Calculated properties

rMS-RPBEl gives a (111) slab of Fe (iron) (Fm-3m, no. 225) (9.8 Å thick layer) (remark: doubtful) a magnetic moment of 2.77 μB per atom.
HSE12 predicts that gallium-site aluminum in Au5AgGa (P4/mmm, no. 123) (substitution level 1/4) has an average DOS within approximately ±0.4 eV of the Fermi level of 0.228 states/eV per atom.
PET-OMat-S (machine-learned potential) gives neutral yttrium on the aluminum site (12-fold site) in YMn4Al8 (I4/mmm, no. 139) (pure-element reservoirs, 26-atom supercell) a formation energy E_f of 2.49 eV.
DFT-r2SCAN predicts that a (100) slab of Ca2Au2Al (thickness: approx. 15 Å, indexing: ordered cell, substitution: Ag for outermost Au) has an average DOS within approximately ±0.2 eV of the Fermi level of 0.496 states/eV per atom.
DFT-HSE06 gives neutral calcium on the yttrium site in SrCa2YSe4 (P2/m, no. 10) (pure-element reservoirs, 32-atom supercell) (remark: doubtful: it includes the strain energy of another functional's geometry) a formation energy E_f of -0.67 eV.
OFR2 predicts that phosphorus-site antimony in TaRhP (Pnma, no. 62) (substitution level 1/8) (remark: doubtful: it includes the strain energy of another functional's geometry) has a substitution energy of 2.21 eV.
r²SCAN+rVV10 predicts that PbSn3SeS3 (Cm, no. 8) has an average volume per atom of 25.3 Å³ per atom.
MACE-MPA-0 (machine-learned potential) predicts that the V2Pt3 (110) surface (I4/mmm, no. 139) (3.8 Å thick layer) has a surface formation energy of 2.24 J m-2.
DFT-r2SCAN predicts that the K2HgCl4 (001) surface (C2/m, no. 12) (6.9 Å thick layer) has a computed bandgap energy of 3.54 eV.
SevenNet-l3i5 (machine-learned potential) predicts that a neutral vacant sulfur site in HfS2 (hafnium disulfide) (Fd-3m, no. 227) (S-rich case, periodic cell with 24 atoms) has a formation energy E_f of 2.79 eV.
BLYP gives KRbPt2F12 (R-3m, no. 166) (remark: doubtful: it includes the strain energy of another functional's geometry) a ΔH_mix relative to RbPtF6 (R-3m) and KPtF6 (R-3m) of 0.442 meV atom⁻¹.
HSE12s gives titanium-site bismuth (site 2 of 2) in TiAl3 (titanium trialuminide) (I4/mmm, no. 139) (x_Bi = 25%) an average DOS within approximately ±0.4 eV of the Fermi level of 0.291 states/eV per atom.
DFT-HSE06 gives the HfTaSi (001) surface (I4/mmm, no. 139) (14.5 Å thick layer) a WF of 3.22 eV.
When GaP (P63mc) is measured, the band gap is 2.19 eV (nanostructure, film, 10 K, photoluminescence excitation). DFT-PBEsol predicts that gallium-site cobalt in wurtzite gallium phosphide (substitution level 1/18) (remark: doubtful: the moment doesn't fit the electron count, so bands are partly filled on this k-mesh) has a computed largest spacing between adjacent energy levels near the Fermi level of 0.674 eV and a computed energy separation between the highest filled and lowest empty states of 0.000 eV.
DFT-r2SCAN gives a neutral vacant molybdenum site (site 1 of 2) in MoN (molybdenum mononitride) (P63/mmc, no. 194) (32 atoms/cell) a mean outward relaxation of the nearest neighbours around the defect of 0.045 Å and a maximum host-atom displacement Δr_max of 0.192 Å.
SOGGA predicts that a neutral aluminum self-interstitial in Pt3Cu2Al10 (C2/m, no. 12) (pure-element reservoirs, 45-atom supercell) (remark: doubtful: it includes the strain energy of another functional's geometry) has a formation energy E_f of -0.24 eV.
DFT-HSE06 gives Y2C3N6 (C2/m, no. 12) an a of 14.30 Å, a b lattice parameter of 3.792 Å, a cell parameter along the c axis of 5.202 Å and an interaxial angle β in the conventional cell of 96.05 °.
BEEF-vdW gives a two-dimensional crystal of Hf2Pt3S7Se3 (remark: doubtful) an IP of 5.74 eV.
WC predicts that TaCo (Cmcm, no. 63) has an average DOS within approximately ±0.4 eV of the Fermi level of 1.133 states/eV per atom.
DFT-r2SCAN gives Ca5NbO6 (C2/m) an average DOS within approximately ±0.4 eV of the Fermi level of 0.509 states/eV per atom.
DFT-PBEsol predicts that Ti3VZnAlC2 (Cm, no. 8) has a formation energy from the elements of -0.64 eV atom⁻¹.
SevenNet-0+D3(BJ) (machine-learned potential) predicts that YSeS (P1, no. 1) has a θD from elastic constants of 233.7 K.
HISS predicts that the LaRuFeP2 (100) surface (I-4m2, no. 119) (7.8 Å thick layer) has a WF of 4.20 eV.
r²SCAN+D3(BJ) predicts that the LiBaGaP2 (110) surface (C2/m, no. 12) (7.6 Å thick layer) has a computed min. direct gap of 1.162 eV.